Calculated properties

crystal & space group & experiment & functional & mean atomic volume [Å³ per atom] \\
\hline
SrTa2O6 & Pnma & volume 13.12 Å³/atom (diffraction) & r2SCAN+D3 & 13.1 \\
chalcopyrite silver aluminium diselenide & - & volume 23.83 Å³/atom (diffraction) & rVV10 & 25.6 \\
Re$_2$P & Pnma & volume 13.62 Å³/atom (diffraction) & revTPSS & 13.4 \\
Ce$_{15}$B$_8$N$_{25}$ & R-3c & volume 13.38 Å³/atom (diffraction) & BLYP & 13.3 \\